Calculated properties

We ran DFT-PBE on tetragonal spinel ZnV2O4 (-1.2% axial strain in the [110] direction) and found that its lattice constant a is 5.893 Å, its lattice parameter c is 8.568 Å, its density is 5.163 g/cm^3, its average nearest-neighbor distance ⟨d_NN⟩ is 1.978 Å, its distance from vanadium to the closest atom in its first coordination shell is 2.008 Å and its maximum first-shell V–neighbour separation r_max is 2.046 Å. When unstrained ZnV2O4 (I41/amd) is measured, a = 5.953, c = 8.374 Å (1.8 K, neutron powder diffraction). When unstrained ZnV2O4 (spinel, Fd-3m) is measured, the density is 5.17 g/cm³ (X-ray density).
We ran DFT-PBE on Ga6AlInP8 (space group #6) (+0.8% axial strain in the [010] direction) and found that its hole eff. mass (directional harmonic avg.) is 0.215 mₑ, its strain energy is 0.558 meV atom⁻¹ and its uniaxial normal stress (compression negative) is 0.972 GPa.
When Sc2O2Te (space group #139) is calculated with LAK, the V/N is 16.8 A^3/atom.
We ran DFT (LDA) on MoPt (space group #51) (remark: doubtful: it includes the strain energy of another functional's geometry) and found that its E_f is -0.37 eV/atom.
When CuO4I (space group I-42m) is calculated with revPBE+D3(BJ), the V/N is 14.4 A^3/atom.
When In3ScO6 (space group #146) (fixed In3GaO6 cell) is calculated with DFT-HSE06, the calculated lowest direct bandgap is 3.848 eV.
When HfSi4C5 (space group P3m1) is calculated with DFT-PBE, the V/N is 11.7 A^3/atom.
We ran DFT-r2SCAN on TiAl5 (space group #164) and found that its mean density of states in a window of roughly ±0.4 eV centred on E_F is 0.486 states/eV per atom.